We ran r²SCAN on ZrTi<sub>2</sub>N<sub>2</sub>O [I4mm] and found that its calculated band gap is 0.00 eV.
When a two-dimensional structure of SnZnS<sub>2</sub> [R3m] (layer count 4) is calculated with PBE0@PBE, the calculated band gap is 1.57 eV.
We ran HSE06@PBE on the (11-20) surface of ZnSiN2 [R3m] (4.6 Å film) and found that its calculated band gap is 2.29 eV.
We ran PBE+D3(BJ) on W<sub>2</sub>Mo<sub>2</sub>S<sub>5</sub>Se<sub>3</sub> [Pm] and found that its calculated band gap is 0.78 eV.
When a KSb(010) slab [P2<sub>1</sub>/c] (slab thickness = 10.6 Å) is calculated with HSE06@PBE (remark: doubtful: the gap is so narrow that the bands may be crossed or inverted), the calculated band gap is 0.14 eV. In the lab, bulk KSb (P21/c) shows a band gap of 0.9 eV.
We ran DFT-LDA on a thin (110)-oriented layer of NiAl (ca. 8 Å thick, outermost aluminum exchanged for gallium) and found that its calculated band gap is 0.00 eV.
We ran GGA-PBE on ordered Ti<sub>0.6</sub>Zr<sub>0.4</sub>N [C2/m] and found that its calculated band gap is 0.00 eV.
We ran HSE on ordered Sn<sub>0.75</sub>Ge<sub>0.25</sub>O<sub>2</sub> [P2/m] and found that its calculated band gap is 2.68 eV.
When the (100) surface of NaAlGe [P4/nmm] (10.5 Å film) is calculated with GGA-PBEsol, the calculated band gap is 0.00 eV.
We ran HSE06@PBE on 3C-SiC [F-43m] and found that its calculated band gap is 2.30 eV. As measured, it has a band gap of 2.3 eV (β (cubic, 3C)).
We ran BLYP on rhombohedral TiAlO₃ [R3c] and found that its calculated band gap is 0.00 eV.
We ran GGA-PBE on Cs<sub>2</sub>InBiCl<sub>6</sub> [Fm-3m] and found that its calculated band gap is 1.36 eV.
We ran GGA-PBEsol on a KCdSb(100) slab [P4/nmm] (slab thickness = 7.2 Å) and found that its calculated band gap is 0.26 eV.
We ran HSE06@PBE on a two-dimensional structure of rhombohedral WS<sub>2</sub> (layer count 4) and found that its calculated band gap is 1.51 eV. As measured, WS2 (R3m) has a band gap of 2.38 eV (nanostructure, 1 layer, 295 K, scanning tunnelling spectroscopy).
When the (110) surface of zinc-blende BP [F-43m] (20.9 Å film) is calculated with GGA-PBEsol, the calculated band gap is 0.28 eV. Experimentally, bulk BP (zinc blende, F-43m) has a band gap of 2.0 eV.
When W<sub>3</sub>MoS<sub>6</sub>Se<sub>2</sub> [Cm] is calculated with HSE03, the calculated band gap is 1.19 eV.
When the (100) surface of Pd2GeSi [P21] (14.8 Å film) is calculated with RPBE, the calculated band gap is 0.00 eV.
When ordered Cd<sub>0.5</sub>Zn<sub>0.5</sub>Te [P3m1] is calculated with GLLB-SC, the calculated band gap is 1.24 eV.
We ran HSEsol on a two-dimensional structure of ordered WS<sub>1.5</sub>Se<sub>0.5</sub> [P2<sub>1</sub>/m] (number of layers: 1) and found that its calculated band gap is 2.44 eV.
We ran GW (G0W0@PBEsol) on ordered Ga<sub>0.75</sub>Al<sub>0.25</sub>P [Amm2] and found that its calculated band gap is 2.15 eV.
When an ordered Ga<sub>0.75</sub>Al<sub>0.25</sub>As(010) slab [Cm] (slab thickness = 5.9 Å) is calculated with DFT-LDA, the calculated band gap is 0.80 eV. Measurements on Ga0.75Al0.25As (alloy, F-43m) find a band gap of 1.81 eV (film, 300 K, direct, reflectivity).
We ran optB88-vdW on the (11-20) surface of PbSnTe3 [R3m] (4.3 Å film) (remark: doubtful: the gap is so narrow that the bands may be crossed or inverted) and found that its calculated band gap is 0.11 eV.
When PbTaSi2C2Ge2 [P2] is calculated with WC, the calculated band gap is 0.00 eV.
We ran GGA-PBEsol on the (110) surface of L10 AuAg [P4/mmm] (6.2 Å film) and found that its calculated band gap is 0.00 eV.
When a two-dimensional structure of Mg<sub>2</sub>Sb<sub>2</sub>Se<sub>3</sub>S<sub>3</sub> is calculated with PBE0@PBE, the calculated band gap is 2.55 eV.
When a FeTi<sub>2</sub>S<sub>2</sub>Se<sub>2</sub>(001) slab [C2/m] (slab thickness = 5.2 Å) is calculated with GGA-PBEsol (remark: doubtful), the calculated band gap is 0.00 eV.
When a B1 LiCl(110) slab (slab thickness = 10.7 Å) is calculated with GGA-PBE, the calculated band gap is 5.16 eV. In the lab, bulk LiCl (Fm-3m) shows a band gap of 9.5 eV (approximate, exciton absorption not clearly separated, optical absorption).
We ran r²SCAN on BaAu<sub>2</sub>PbO<sub>4</sub> [C2/m] and found that its calculated band gap is 0.00 eV.
We ran GGA-PBE on SnGe2N4 [P21/m] and found that its calculated band gap is 1.15 eV.
We ran GGA-PBEsol on VAs [P6<sub>3</sub>/mmc] and found that its calculated band gap is 0.00 eV. When VAs (Pnma) is measured, the band gap is 0 eV (metallic, no gap).
When cubic SrSnO<sub>3</sub> [Pm-3m] is calculated with r2SCAN0, the calculated band gap is 4.32 eV. As measured, SrSnO3 (orthorhombic perovskite, Pnma) has a band gap of 4.27 eV (indirect).
We ran GGA-PBE on HfTiGeSi<sub>3</sub> [C2] and found that its calculated band gap is 0.00 eV.